First-principles data

Formula & Space group & Case & Method & Remark & Result & measured \\
\hline
tetragonal ZnAl$_{2}$GeN$_{4}$ & I$\bar{4}$2m & - & PBEsol & - & cell length a 4.464 Å; unit cell dimension c 8.733 Å; D$_{calc}$ 4.733 g cm⁻³; average distance from each atom to its closest neighbor 1.893 Å & - \\
trigonal Cu$_{3}$In$_{2}$ & P$\bar{3}$m1 & - & r²SCAN & - & cell length a 4.232 Å; unit cell dimension c 5.369 Å; D$_{calc}$ 8.379 g cm⁻³; average distance from each atom to its closest neighbor 2.564 Å; closest interatomic contact involving copper 2.552 Å & - \\
GaB2As2Sb & Imm2 & -0.5% biaxial strain in the (100) plane & r²SCAN & - & cell length a 3.651 Å; unit-cell parameter b 11.15 Å; unit cell dimension c 5.234 Å; D$_{calc}$ 5.659 g cm⁻³; average distance from each atom to its closest neighbor 2.172 Å; shortest center-to-vertex distance in the B coordination polyhedron 2.080 Å & - \\
tetragonal ordered Ba$_{0.5}$Sr$_{0.5}$Cl$_{2}$ & P4/mmm & +2.4% isotropic strain within the (110) plane & HSE06 & - & cell length a 5.096 Å; unit cell dimension c 7.380 Å; D$_{calc}$ 3.180 g cm⁻³; average distance from each atom to its closest neighbor 3.117 Å; shortest center-to-vertex distance in the Ba coordination polyhedron 3.189 Å; maximum distance from Ba to its first-shell neighbors 3.189 Å & - \\
rhombohedral ordered Ga$_{0.2}$Al$_{0.8}$P$_{0.8}$As$_{0.2}$ & R3m & - & HSE06 & - & cell length a 3.894 Å; unit cell dimension c 47.71 Å; D$_{calc}$ 2.993 g cm⁻³; average distance from each atom to its closest neighbor 2.374 Å & - \\
tetragonal YPd$_{5}$Al$_{2}$ & I4/mmm & at a pressure of 10 GPa & r²SCAN & - & cell length a 4.036 Å; unit cell dimension c 14.58 Å; D$_{calc}$ 9.439 g cm⁻³; average distance from each atom to its closest neighbor 2.604 Å; shortest center-to-vertex distance in the Al coordination polyhedron 2.520 Å; maximum distance from Al to its first-shell neighbors 2.855 Å & YPd5Al2 (tetragonal ZrNi2Al5-type, I4/mmm) at ambient pressure: a = 4.121, c = 14.822 Å (powder, X-ray diffraction) \\
tetragonal MnSn$_{2}$ & I4/mcm & +1.6% axial strain in the [001] direction & PBEsol & - & cell length a 6.484 Å; unit cell dimension c 5.404 Å; D$_{calc}$ 8.549 g cm⁻³; average distance from each atom to its closest neighbor 2.749 Å; shortest center-to-vertex distance in the Sn coordination polyhedron 2.773 Å; maximum distance from Sn to its first-shell neighbors 3.446 Å & unstrained MnSn2 (CuAl2 type, I4/mcm): a = 6.66, c = 5.44 Å (X-ray diffraction) \\
rhombohedral Sb$_{4}$S$_{3}$ & R$\bar{3}$m & - & r2SCAN+D3(BJ) & - & cell length a 4.016 Å; unit cell dimension c 78.86 Å; D$_{calc}$ 5.275 g cm⁻³; average distance from each atom to its closest neighbor 2.759 Å; shortest center-to-vertex distance in the S coordination polyhedron 2.677 Å; maximum distance from S to its first-shell neighbors 2.914 Å & - \\
monoclinic ordered Al$_{0.75}$Ga$_{0.25}$O & C2 & - & HSE06 & - & cell length a 4.995 Å; unit-cell parameter b 8.290 Å; unit cell dimension c 4.998 Å; D$_{calc}$ 3.473 g cm⁻³; average distance from each atom to its closest neighbor 1.891 Å; cell angle beta (conventional cell) 97.33 degrees & - \\
In2Ga5P3As4 & R3m & at 3 GPa & r²SCAN & - & cell length a 3.977 Å; unit cell dimension c 68.56 Å; D$_{calc}$ 5.149 g cm⁻³; average distance from each atom to its closest neighbor 2.413 Å; average distance from the Ga site to its 4 nearest neighbors 2.412 Å & - \\
GaB$_{3}$N$_{2}$P$_{2}$ & - & 2D form & HSE06 & - & cell length a 3.056 Å; unit-cell parameter b 5.247 Å; average distance from each atom to its closest neighbor 1.614 Å; geometric thickness (center to center of the outermost atoms) 3.383 Å; shortest center-to-vertex distance in the N coordination polyhedron 1.376 Å; maximum distance from N to its first-shell neighbors 1.422 Å & - \\
double perovskite LiLa$_{2}$RuO$_{6}$ & - & -2.4% isotropic strain within the (001) plane & r²SCAN & - & cell length a 5.412 Å; unit-cell parameter b 5.512 Å; unit cell dimension c 9.636 Å; D$_{calc}$ 6.714 g cm⁻³; average distance from each atom to its closest neighbor 2.042 Å; shortest center-to-vertex distance in the La coordination polyhedron 2.390 Å & LiLa2RuO6 (P21/c): a = 5.556, b = 5.598 Å (powder, 300 K, neutron diffraction, on the paper's own axes) \\
trigonal TaMoFe$_{4}$ & P$\bar{3}$m1 & +1.2% isotropic strain within the (0001) plane & PBEsol & doubtful & cell length a 4.712 Å; unit cell dimension c 7.627 Å; D$_{calc}$ 11.33 g cm⁻³; average distance from each atom to its closest neighbor 2.448 Å; shortest center-to-vertex distance in the Mo coordination polyhedron 2.697 Å; maximum distance from Mo to its first-shell neighbors 2.868 Å & - \\
orthorhombic Li$_{2}$HgGeS$_{2}$Se$_{2}$ & Fmm2 & +2% isotropic strain within the (001) plane & HSE06 & - & cell length a 8.113 Å; unit-cell parameter b 8.287 Å; unit cell dimension c 11.07 Å; D$_{calc}$ 4.544 g cm⁻³; average distance from each atom to its closest neighbor 2.369 Å; shortest center-to-vertex distance in the S coordination polyhedron 2.234 Å & - \\
monoclinic Mg$_{2}$Co$_{2}$Ga$_{3}$ & C2/m & -2% isotropic strain within the (001) plane & r²SCAN & - & cell length a 9.172 Å; unit-cell parameter b 3.652 Å; unit cell dimension c 6.734 Å; D$_{calc}$ 6.017 g cm⁻³; average distance from each atom to its closest neighbor 2.433 Å; shortest center-to-vertex distance in the Ga coordination polyhedron 2.313 Å & - \\
rhombohedral Y$_{3}$O$_{2}$ & R$\bar{3}$m & - & r²SCAN & - & cell length a 3.496 Å; unit cell dimension c 25.48 Å; D$_{calc}$ 5.518 g cm⁻³; average distance from each atom to its closest neighbor 2.441 Å & - \\
tetragonal Nb$_{3}$Si$_{2}$ & P4/mbm & at a pressure of 15 GPa & r²SCAN & - & cell length a 6.598 Å; unit cell dimension c 3.413 Å; D$_{calc}$ 7.487 g cm⁻³; average distance from each atom to its closest neighbor 2.480 Å; shortest center-to-vertex distance in the Nb coordination polyhedron 2.536 Å; maximum distance from Nb to its first-shell neighbors 2.625 Å & - \\
InGa5P2Sb4 & P3m1 & - & r²SCAN & - & cell length a 4.212 Å; unit cell dimension c 20.99 Å; D$_{calc}$ 5.212 g cm⁻³; average distance from each atom to its closest neighbor 2.540 Å; shortest center-to-vertex distance in the P coordination polyhedron 2.372 Å; maximum distance from P to its first-shell neighbors 2.528 Å & - \\
trigonal TiSn$_{3}$SSe$_{7}$ & P3m1 & at a pressure of 1 GPa & r2SCAN+D3(BJ) & - & cell length a 3.727 Å; unit cell dimension c 24.00 Å; D$_{calc}$ 5.686 g cm⁻³; average distance from each atom to its closest neighbor 2.642 Å; shortest center-to-vertex distance in the Sn coordination polyhedron 2.590 Å; maximum distance from Sn to its first-shell neighbors 2.682 Å & - \\
RuCu3Ga5 & I-4m2 & at 5 GPa & r²SCAN & - & cell length a 3.868 Å; unit cell dimension c 17.92 Å; D$_{calc}$ 7.933 g cm⁻³; average distance from each atom to its closest neighbor 2.392 Å; shortest center-to-vertex distance in the Ga coordination polyhedron 2.358 Å; maximum distance from Ga to its first-shell neighbors 3.076 Å & - \\
rhombohedral V$_{2}$Ta$_{3}$Nb$_{2}$C$_{7}$ & R3m & - & r²SCAN & - & cell length a 3.117 Å; unit cell dimension c 52.86 Å; D$_{calc}$ 10.24 g cm⁻³; average distance from each atom to its closest neighbor 2.180 Å & - \\
monoclinic FeCoPdNi & P2/m & +0.5% isotropic strain within the (001) plane & PBEsol & - & cell length a 4.367 Å; unit-cell parameter b 2.624 Å; unit cell dimension c 4.396 Å; D$_{calc}$ 9.698 g cm⁻³; average distance from each atom to its closest neighbor 2.548 Å; shortest center-to-vertex distance in the Ni coordination polyhedron 2.548 Å & - \\
tetragonal VNbWRu$_{3}$ & P4mm & - & r²SCAN & - & cell length a 2.917 Å; unit cell dimension c 10.38 Å; D$_{calc}$ 11.86 g cm⁻³; average distance from each atom to its closest neighbor 2.619 Å; shortest center-to-vertex distance in the Ru coordination polyhedron 2.501 Å; maximum distance from Ru to its first-shell neighbors 2.937 Å & - \\
rhombohedral ordered Mg$_{0.25}$Cd$_{0.25}$Zn$_{0.5}$S & R3m & -0.75% isotropic strain within the (0001) plane & r²SCAN & - & cell length a 3.908 Å; unit cell dimension c 39.07 Å; D$_{calc}$ 3.816 g cm⁻³; average distance from each atom to its closest neighbor 2.369 Å; shortest center-to-vertex distance in the Zn coordination polyhedron 2.322 Å; maximum distance from Zn to its first-shell neighbors 2.375 Å & - \\
AgIn3Sb3 & I4mm & - & PBEsol & - & cell length a 3.238 Å; unit cell dimension c 32.78 Å; D$_{calc}$ 7.901 g cm⁻³; average distance from each atom to its closest neighbor 3.126 Å; shortest center-to-vertex distance in the Ag coordination polyhedron 2.966 Å; maximum distance from Ag to its first-shell neighbors 3.238 Å & - \\
tetragonal LaFe$_{4}$Al$_{8}$ & I4/mmm & -2.25% isotropic strain within the (001) plane & PBEsol & - & cell length a 8.555 Å; unit cell dimension c 5.040 Å; D$_{calc}$ 5.206 g cm⁻³; average distance from each atom to its closest neighbor 2.561 Å; shortest center-to-vertex distance in the La coordination polyhedron 2.931 Å; maximum distance from La to its first-shell neighbors 3.277 Å & unstrained LaFe4Al8 (ThMn12 type, I4/mmm): a = 8.82 Å (X-ray diffraction) \\
Mg2La3Sn & Cmmm & +1.2% uniaxial strain along [010] & r²SCAN & - & cell length a 5.379 Å; unit-cell parameter b 16.38 Å; unit cell dimension c 4.262 Å; D$_{calc}$ 5.165 g cm⁻³; average distance from each atom to its closest neighbor 3.400 Å; shortest center-to-vertex distance in the La coordination polyhedron 3.384 Å & - \\
tetragonal YFeGa & P4/nmm & +1% isotropic strain within the (110) plane & r²SCAN & - & cell length a 4.262 Å; unit cell dimension c 6.313 Å; D$_{calc}$ 6.213 g cm⁻³; average distance from each atom to its closest neighbor 2.566 Å; shortest center-to-vertex distance in the Ga coordination polyhedron 2.435 Å; maximum distance from Ga to its first-shell neighbors 2.435 Å & - \\
C38H22 & P21/c & - & r2SCAN+D3(BJ) & - & cell length a 11.62 Å; unit-cell parameter b 5.857 Å; unit cell dimension c 18.14 Å; D$_{calc}$ 1.299 g cm⁻³; average distance from each atom to its closest neighbor 1.156 Å; cell angle beta (conventional cell) 97.64 degrees & a = 11.787, b = 5.957, c = 18.334 Å (single crystal, 173 K, single-crystal X-ray diffraction, on the paper's own axes) \\
monoclinic C$_{6}$H$_{8}$O$_{2}$ & C2/c & - & r2SCAN+D3(BJ) & - & cell length a 19.50 Å; D$_{calc}$ 1.330 g cm⁻³; average distance from each atom to its closest neighbor 1.097 Å; cell angle beta (conventional cell) 101.2 degrees; shortest center-to-vertex distance in the H coordination polyhedron 1.013 Å; maximum distance from H to its first-shell neighbors 1.093 Å & a = 20.01, b = 4.02, c = 15.82 Å (X-ray rotation and precession photographs, on the paper's own axes) \\
monoclinic C$_{2}$N$_{2}$O$_{6}$S$_{2}$ & C2/c & - & r2SCAN+D3(BJ) & - & cell length a 6.762 Å; D$_{calc}$ 2.295 g cm⁻³; average distance from each atom to its closest neighbor 1.351 Å; cell angle beta (conventional cell) 96.07 degrees; shortest center-to-vertex distance in the N coordination polyhedron 1.280 Å; maximum distance from N to its first-shell neighbors 1.280 Å & - \\
Ca2LaBiO6 & R-3 & - & PBEsol & - & cell length a 5.988 Å; unit cell dimension c 14.76 Å; D$_{calc}$ 5.694 g cm⁻³; average distance from each atom to its closest neighbor 2.188 Å & - \\